[the learned potential PET-MAD, at its own relaxed structure and not DFT's] RbAu2Bi3 (Cmcm): volume by a learned potential = 33.09 Å³ per atom, formation energy by a learned potential = -0.137 eV per atom, energy above rivals by a learned potential = 61 meV per atom
[the learned potential PET-MAD, at its own relaxed structure and not DFT's] LuYO3 (Pnma): volume by a learned potential = 13.43 Å³ per atom, formation energy by a learned potential = -3.883 eV per atom, energy above rivals by a learned potential = 77 meV per atom
[the learned potential PET-MAD, at its own relaxed structure and not DFT's] Pb3Br2F4 (Cmme): volume by a learned potential = 21.52 Å³ per atom, formation energy by a learned potential = -2.026 eV per atom, energy above rivals by a learned potential = 63 meV per atom
[the learned potential PET-MAD, at its own relaxed structure and not DFT's] Tl2ZnS4 (I-42m): volume by a learned potential = 25.37 Å³ per atom, formation energy by a learned potential = -0.419 eV per atom, energy above rivals by a learned potential = 67 meV per atom
[the learned potential PET-MAD, at its own relaxed structure and not DFT's] strontium carbonate (SrCO3) (Cc): volume by a learned potential = 13.66 Å³ per atom, formation energy by a learned potential = -2.504 eV per atom, energy above rivals by a learned potential = 47 meV per atom [measured: SrCO3 (Pnma): volume = 12.76 Å³/atom (diffraction), formation enthalpy = -1220.1 kJ/mol (298 K)]
[the learned potential PET-MAD, at its own relaxed structure and not DFT's] YRuSi (C2/m): volume by a learned potential = 18.47 Å³ per atom, formation energy by a learned potential = -0.781 eV per atom, energy above rivals by a learned potential = 108 meV per atom
[the learned potential PET-OMATPES, at its own relaxed structure and not DFT's] MnNi2P2 (P-4m2): volume by a learned potential = 14.94 Å³ per atom, formation energy by a learned potential = -0.421 eV per atom, energy above rivals by a learned potential = 166 meV per atom
[the learned potential PET-MAD, at its own relaxed structure and not DFT's] LaRu4Si4 (P4_2/n): volume by a learned potential = 16.48 Å³ per atom, formation energy by a learned potential = -0.692 eV per atom, energy above rivals by a learned potential = 120 meV per atom
[the learned potential PET-MAD, at its own relaxed structure and not DFT's] CsK2Al3F12 (Amm2): volume by a learned potential = 14.43 Å³ per atom, formation energy by a learned potential = -3.615 eV per atom, energy above rivals by a learned potential = 15 meV per atom
[the learned potential PET-OMATPES, at its own relaxed structure and not DFT's] MnBe2P2 (P-4m2): volume by a learned potential = 15.59 Å³ per atom, formation energy by a learned potential = -0.379 eV per atom, energy above rivals by a learned potential = 58 meV per atom
[the learned potential PET-MAD, at its own relaxed structure and not DFT's] LaRhB (C2/c): volume by a learned potential = 17.97 Å³ per atom, formation energy by a learned potential = -0.596 eV per atom, energy above rivals by a learned potential = 121 meV per atom
[the learned potential PET-MAD, at its own relaxed structure and not DFT's] cadmium selenogallate (CdGa2Se4) (P-42m): volume by a learned potential = 26.05 Å³ per atom, formation energy by a learned potential = -0.732 eV per atom, energy above rivals by a learned potential = 23 meV per atom [measured: CdGa2Se4 (I-4): volume = 25.28 Å³/atom (diffraction)]